Calculated properties

triclinic AsSSi in P-1, No. 2; hybrid DFT (HSE06); theoretical band gap 2.0 eV
Nd2Sn2O7 in Fd-3m, (331) surface; DFT (r2SCAN) (remark: may be polar); surface energy 1.6 J/m²
tetragonal Cd2Hg2Te5Zn in I-4m2, No. 119; r2SCAN+rVV10; net moment 0.0 μB per atom
orthorhombic GaNi2Y in Pnma, No. 62; r2SCAN+rVV10; energy of formation -0.5 eV per atom
monoclinic Ca2S3Zn in Cc, No. 9; r2SCAN+rVV10; volume 21 Å³ per atom
trigonal MnO36Zn35 in P3m1, No. 156; DFT (r2SCAN) (remark: the magnetic order is undecided); largest atomic moment 3.97 μB; magnetisation 0.07 T; lead of parallel spins over the best other order 0.0 meV per magnetic atom
AuHg in Pm-3m; DFT (r2SCAN); volume 20 Å³ per atom
tetragonal Al6MgPd in P4/mmm, No. 123; DFT (r2SCAN); shear modulus 33 GPa; Young's modulus 86 GPa
Y3Ag4Zn4 in Immm; DFT (r2SCAN); net moment 0.0 μB per atom
orthorhombic SbSe3Y in Pnma, No. 62; r2SCAN+rVV10; bulk modulus 41 GPa
rhombohedral GaO32Sc15Zn8 in R-3m, No. 166, spin-paired calculation; hybrid DFT (HSE06); density 4.47 g/cm³
monoclinic LuO4Ru in P21/c, No. 14; DFT (r2SCAN); density 7.77 g/cm³; energy above competing phases 54 meV/atom; cohesive energy 5.89 eV/atom
tetragonal Ga5Ti2Zr in I4/mmm, No. 139, (114) facet; r2SCAN+rVV10; surface energy 1.7 J/m²
monoclinic HfPbSe4Tl2 in C2/c, No. 15; HSE06 with spin-orbit coupling; excess of the least direct gap over the band gap by HSE06 with spin-orbit coupling 1.06 eV; narrowing of HSE06's band gap by spin-orbit coupling 0.28 eV
rhombohedral Au12Ba2Pd5 in R-3m, No. 166, interstitial F atom; DFT (r2SCAN); binding energy of one added F atom 3.17 eV; volume that one added F atom takes up 7.6 Å³; change of the cell's net moment with one F atom added 0.00 μB
monoclinic Ag2CdSSe3Si in Cm, No. 8, Si-site In; a hydrogen-like model (on r2SCAN+rVV10's band mass) (remark: a hydrogen-like estimate); defect's acceptor level, above the valence-band top 0.11 eV; defect's deepest level, from the nearer band edge 0.11 eV
Cu3Au-type MnNi3; r2SCAN+rVV10; energy of formation -0.2 eV per atom
orthorhombic Ca2CrO4 in Pbca, No. 61, (100) facet; r2SCAN+U; surface energy 1.0 J/m²
K2BaTa2O7 in I4/mmm; DFT (r2SCAN); energy of formation -3.0 eV per atom
TaNb4Se2S2 in C2/m; DFT (LDA); shear modulus 69 GPa; Young's modulus 179 GPa
hexagonal IrLa in P63/mmc, No. 194; DFT (r2SCAN); density 10.96 g/cm³; energy above competing phases -34 meV/atom; cohesive energy 6.33 eV/atom; states at Fermi level 0.35 per eV per atom
cubic AsMnNi6 in Fm-3m, No. 225; DFT (r2SCAN); shear modulus 86 GPa; Young's modulus 224 GPa
KAg2PrI6 in C2; r2SCAN+rVV10 (remark: 4f moments left out); net moment 0.0 μB per atom
hexagonal AlN3Ti2V2 in P63/mmc, No. 194; DFT (r2SCAN); shear modulus 153 GPa; Young's modulus 370 GPa
cubic BeRu2W in Fm-3m, No. 225, (110) facet; RPBE; adsorption energy of H by RPBE -0.62 eV; adsorption energy of CO by RPBE -1.871 eV; adsorption energy of H less that of CO by RPBE 1.25 eV
tetragonal Rh2SrTa in P4/mmm, No. 123; DFT (r2SCAN); net moment 0.0 μB per atom
rhombohedral GdNaSe2 in R-3m, No. 166; an estimate of Ce³⁺'s light (PBEsol ΔSCF and a learned potential's force constants); estimated Stokes shift of Ce³⁺ 0.19 eV; estimated width of each of Ce³⁺'s two emission bands at 300 K 169 meV
HfMn2Ga5 in I4/mmm, (114) surface; DFT (r2SCAN) (remark: on (114), O next to Hf, H to Ga and Hf); barrier to splitting adsorbed H2O in r2SCAN 0.84 eV; barrier to splitting gaseous H2O in r2SCAN 0.07 eV; energy of H2O's fragments side by side in r2SCAN -0.95 eV; transition-state energy for splitting H2O in r2SCAN 0.072 eV
monoclinic NiPr2Zn in P21/m, No. 11; DFT (r2SCAN); bulk modulus 49 GPa
orthorhombic CoFeZr in Imma, No. 74; DFT (r2SCAN); bulk modulus 146 GPa
monoclinic Al7N8Y in Cm, No. 8; hybrid DFT (HSE06); theoretical band gap 4.6 eV
cubic Cu63In in Fm-3m, No. 225, spin-paired calculation; DFT (r2SCAN); energy of formation 0.0 eV per atom